| compound | symmetry | system | method | mean atomic volume [Å³ per atom] | experiment |
|---|---|---|---|---|---|
| trigonal GaIn5Se5S | P3m1 | uniaxial strain ∥ [1-100]: +1.5% | PBEsol+D3 | 27 | - |
| trigonal SnSiGe2 | P3m1 | - | DFT (LDA) | 24 | - |
| monoclinic Sn3S2Se4 | Cm | - | PET-OMat-S+D3(BJ) (machine-learned potential) | 25 | - |
| In3Se2S | Cm | +2% biaxial strain in the (100) plane | PET-OMAD-S+D3(BJ) (machine-learned potential) | 27 | - |
| cubic W2RbO6 | Fm-3m | -3% biaxial strain parallel to (001) | DFT-PBEsol | 12 | - |
| rhombohedral PbSnGe2 | R3m | - | DFT-PBEsol | 30 | - |
| CaOsO2Se | P4/mmm | at 6 GPa | MACE-MPA-0 (machine-learned potential) | 15 | - |
| Pb3Hf2TiO9 | Pm | - | DFT-PBEsol | 14 | - |
| tetragonal RuCoSi2 | P4mm | - | DFT-PBEsol | 12 | - |
| rhombohedral GaInPSb | R3m | - | DFT (LDA) | 27 | - |
| monoclinic Zn3As2S2Cl8 | C2/m | - | PET-MAD-S 1.6 (machine-learned potential) | 28 | - |
| tetragonal Cu2TaYSi4 | P4mm | +0.8% biaxial strain parallel to (110) | DFT-PBE | 16 | - |
| cubic GaAgPtIn | F-43m | - | DFT-PBEsol | 17 | - |
| monoclinic Ge3Sn | P2/m | - | GFN1-xTB (tight binding) | 26 | - |
| BaAl2TiO6 | R32 | - | DFT (r2SCAN) | 11 | - |
| tetragonal HfGeO4 (hafnium germanate) | P-42_1m | - | DFT (r2SCAN) | 11 | HfGeO4 (I41/a): volume = 10.34 Å³/atom (diffraction) |